Calculated properties

Mg$_{2}$SiO$_{4}$ (Fddd, #70); rigid-ion Morse (force field); average volume per atom 10.9 Å^3/atom [measured: Mg2SiO4 (Pnma): volume = 10.34 Å³/atom (296 K, diffraction)]
Hg3ZnSe2Te2 (Amm2); Stillinger-Weber (force field); average volume per atom 29.4 Å^3/atom